{"formula": "HInO2", "sg": "Pmn21", "measured": "a = 3.27, b = 4.56, c = 5.26 Å (diffraction, on the paper's own axes), density 6.25 g/cm³ (X-ray density)", "xc": "r²SCAN", "a [Å]": 3.299, "b-axis lattice constant [Å]": 4.597, "lattice constant c [Å]": 5.300, "calculated density [g/cm^3]": 6.109, "average nearest-neighbor distance [Å]": 1.432, "minimum interatomic distance [Å]": 1.030}
{"formula": "Li₂TaNbO₆", "sg": "R3, #146", "case": "tungsten substituting for tantalum (W_Ta), 1-in-4 replacement", "xc": "GGA-PBEsol", "a [Å]": 5.142, "lattice constant c [Å]": 13.76, "mean dopant–neighbour distance over the 6 closest atoms [Å]": 1.942, "volumetric strain based on volume per atom [%]": -0.107}
{"formula": "cubic zirconium nitride", "case": "phosphorus substituting for nitrogen (P_N), 1-in-16 replacement", "xc": "GGA-PBEsol", "a [Å]": 4.604, "mean dopant–neighbour distance over the 6 closest atoms [Å]": 2.433, "volumetric strain based on volume per atom [%]": 3.267}
{"formula": "Ca3GeN", "sg": "Pm-3m", "measured": "a = 4.757 Å (powder X-ray diffraction)", "xc": "r²SCAN", "a [Å]": 4.791, "calculated density [g/cm^3]": 3.123, "average nearest-neighbor distance [Å]": 2.594, "mean nearest-neighbour (NN) distance of germanium for a coordination number of 12 [Å]": 3.388}
{"formula": "zinc-blende SiGe", "sg": "F-43m", "case": "B substituting for Si, 1 in 16", "xc": "GGA-PBEsol", "a [Å]": 5.489, "mean dopant–neighbour distance over the 4 closest atoms [Å]": 2.117, "volumetric strain based on volume per atom [%]": -2.713}
{"formula": "Ge2SiN4", "sg": "Pm", "case": "C substituting for N (site 1 of 8), 1 in 16", "xc": "DFT-LDA", "a [Å]": 7.922, "b-axis lattice constant [Å]": 2.993, "lattice constant c [Å]": 7.918, "mean dopant–neighbour distance over the 3 closest atoms [Å]": 1.851, "volumetric strain based on volume per atom [%]": 1.246}
{"formula": "Zr₂Al", "sg": "I4/mcm, #140", "case": "(001) biaxial strain, ε_∥ = -0.8%", "measured": "unstrained Zr2Al (I4/mcm): a = 6.854, c = 5.501 Å (powder, X-ray diffraction)", "xc": "GGA-PBEsol", "a [Å]": 6.731, "lattice constant c [Å]": 5.363}
{"formula": "AgBiCr₂O₈", "sg": "I4̄, #82", "measured": "a = 5.106, c = 11.909 Å (diffraction)", "xc": "GGA-PBE", "a [Å]": 5.129, "lattice constant c [Å]": 11.83, "calculated density [g/cm^3]": 5.858, "average nearest-neighbor distance [Å]": 1.808, "mean nearest-neighbour (NN) distance of chromium for a coordination number of 4 [Å]": 1.669}
{"formula": "ZrS3", "sg": "P21/m", "case": "V substituting for Zr, under +2% of biaxial strain in the (001) plane, 25% V", "xc": "rVV10", "a [Å]": 5.290, "b-axis lattice constant [Å]": 3.746, "lattice constant c [Å]": 8.804, "mean dopant–neighbour distance over the 8 closest atoms [Å]": 2.577, "volumetric strain based on volume per atom [%]": -1.448}
{"formula": "Ag₅Pb₂O₆", "sg": "P3̄1m, #162", "case": "indium substituting for lead (In_Pb), with 16.7% indium", "xc": "r²SCAN", "a [Å]": 5.923, "lattice constant c [Å]": 6.441, "mean dopant–neighbour distance over the 6 closest atoms [Å]": 2.194, "volumetric strain based on volume per atom [%]": -1.582}
{"formula": "Pt₂GeSi", "sg": "Pm, #6", "case": "palladium substituting for platinum (Pd_Pt) (site 2 of 8), 1-in-16 replacement", "xc": "GGA-PBEsol", "a [Å]": 5.679, "b-axis lattice constant [Å]": 3.628, "lattice constant c [Å]": 12.05, "mean dopant–neighbour distance over the 10 closest atoms [Å]": 2.684, "volumetric strain based on volume per atom [%]": -0.168}
{"formula": "TaNbCN", "sg": "R3m, #160", "case": "phosphorus substituting for carbon (P_C), 1-in-7 replacement", "xc": "DFT-LDA", "a [Å]": 3.146, "lattice constant c [Å]": 15.39, "mean dopant–neighbour distance over the 6 closest atoms [Å]": 2.411, "volumetric strain based on volume per atom [%]": 2.880}